| formula | space group | case | method | remark | result | experimental value |
|---|---|---|---|---|---|---|
| SrNi2P4 | Fddd, No. 70 | - | r²SCAN | - | atomic volume 16.7 Å^3/atom | - |
| YbIrB4 | Cmmm, No. 65 | - | r²SCAN | - | formation energy -0.61 eV/atom | - |
| CeSnPN | R-3m, No. 166 | - | r²SCAN+rVV10 | - | crystal density 5.98 g/cm3; energy relative to the most stable decomposition products 90 meV/atom; cohesive energy 5.10 eV/atom | - |
| potassium tetratungstate (K2W4O13) | P-1, No. 2 | - | r²SCAN+rVV10 | - | formation energy -2.39 eV/atom | - |
| K3TaSe4 | I-43m, No. 217 | - | r²SCAN | - | crystal density 3.92 g/cm3; cohesive energy 3.90 eV/atom | - |
| BiSb3O4Br4 | Amm2, No. 38 | - | r²SCAN+D4 | - | atomic volume 20.5 Å^3/atom | - |
| KAgSc2Se4 | Imma, No. 74 | - | r²SCAN | - | crystal density 4.82 g/cm3; energy relative to the most stable decomposition products 70 meV/atom; cohesive energy 4.25 eV/atom | - |
| YAlF6 | P4_122, No. 91 | - | PBE0 | - | atomic volume 19.4 Å^3/atom | - |
| NaTi2O4 | Cmcm, No. 63 | - | r²SCAN | - | crystal density 4.24 g/cm3; energy relative to the most stable decomposition products -17 meV/atom; cohesive energy 6.14 eV/atom; Fermi-level density of states 0.22 per eV per atom | - |
| RbAu3Se2 | P-3m1 | - | HSE | - | calculated band gap E_g 2.22 eV | - |
| MoFeP | P-62m, No. 189 | - | GGA-PBE | - | net magnetization 0.13 μB/atom | - |
| Ca(ClO4)2·4H2O | P-1 | - | an optimally tuned hybrid (PBE-based) | - | calculated difference between the minimum direct gap and the fundamental gap with the optimally tuned hybrid functional 0.01 eV; tuned short-range Fock exchange fraction α 45.8 %; Wannier function spread (tuning orbital) 2.64 Å² | - |
| Li3Y2P3 | R-3m, No. 166 | - | r²SCAN | - | atomic volume 17.8 Å^3/atom | - |
| CsMgSF | Cmcm, No. 63 | - | HSE | - | calculated min. direct gap 3.78 eV; crystal density 3.28 g/cm3; energy relative to the most stable decomposition products 71 meV/atom | - |
| BaTh2SeS4 | I4/mcm, No. 140 | - | HSE06+D3 | - | net magnetization 0.00 μB/atom | - |
| CsZn2AlTe4 | C222, No. 21 | - | r²SCAN | - | crystal density 5.04 g/cm3; energy relative to the most stable decomposition products 56 meV/atom; cohesive energy 2.77 eV/atom | - |
| Co3CrO4(OH)4 | P-1, No. 2 | - | r²SCAN+rVV10 | - | crystal density 5.48 g/cm3; energy relative to the most stable decomposition products 76 meV/atom; cohesive energy 4.56 eV/atom | - |
| Cs3AlO3 | P21/c | gap: G0W0, wavelength: 589, thickness: 500 | r²SCAN | - | calculated Kane energy parameter of the lowest vertical band-to-band transition 0.00 eV | - |
| chlorargyrite (silver(I) chloride) | - | - | r²SCAN | - | crystal density 5.58 g/cm3; energy relative to the most stable decomposition products -51 meV/atom; cohesive energy 2.73 eV/atom | density = 5.56 g/cm³ (single crystal, 293 K), cohesive energy = 533.3 kJ/mol (298 K) |
| Mg4TeSe2S | I-42m | - | DD-RSH-CAM with spin-orbit coupling | - | calculated band gap E_g 4.10 eV | - |
| ZrCuSiAs | P4/nmm | - | r²SCAN | - | atomic volume 16.1 Å^3/atom | - |
| KMnAlAs2 | I-4m2 | - | r²SCAN | - | atomic volume 23.9 Å^3/atom | - |
| magnesium chromate (MgCrO4) | Cmcm, No. 63 | - | GGA-PBEsol | - | thermal pressure coefficient at 300 K (PBEsol) 1.99 MPa/K | - |
| Zr3Ru3P2S | P-62m, No. 189 | - | GGA-PBE | - | crystal density 8.07 g/cm3; energy relative to the most stable decomposition products 106 meV/atom; cohesive energy 6.46 eV/atom; Fermi-level density of states 0.41 per eV per atom | - |
| Nb2CBi2 | P-3m1, No. 164 | - | r²SCAN | - | atomic volume 21.2 Å^3/atom | - |
| K5NaO2Br2 | Amm2 | - | HSE06 under pressure (with r²SCAN+rVV10's cells and pressures) | - | HSE06 band gap volume deformation potential -2.12 eV; HSE06 volume deformation potential of the minimum direct band gap -2.12 eV | - |
| AgCNO | Cmcm, No. 63 | - | HSE | - | calculated band gap E_g 3.21 eV | optical gap = 4.0 eV (optical) |
| Sr3CoO4 | C2/c, No. 15 | - | r²SCAN+U | the magnetic order is undecided | maximum on-site magnetic moment 2.31 μB; magnetization 0.28 T; magnetic energy difference ΔE = E_other − E_FM (lowest-energy other order) 0.0 meV per magnetic atom | - |
| CuMo2Cl7 | P-1 | - | r²SCAN+rVV10 | - | net magnetization 0.00 μB/atom | - |
| BaSrHg2O4 | R-3m, No. 166 | - | G0W0 with the Bethe-Salpeter equation (from r²SCAN) | - | calculated optical gap E_opt from G_0W_0 plus the Bethe-Salpeter equation 3.68 eV; energy of the lowest-lying direct excitonic state at the G₀W₀+BSE level 3.68 eV; calculated binding energy of the exciton associated with the optical gap 0.95 eV | - |
| LuNi4Bi | F-43m, No. 216 | - | r²SCAN | - | atomic volume 14.6 Å^3/atom | - |
| vanadium monoboride (VB) | Fm-3m, No. 225 | - | GGA-PBE | - | crystal density 5.23 g/cm3; cohesive energy 6.25 eV/atom; Fermi-level density of states 0.27 per eV per atom | VB (Cmcm): density = 5.62 g/cm³ (X-ray density) |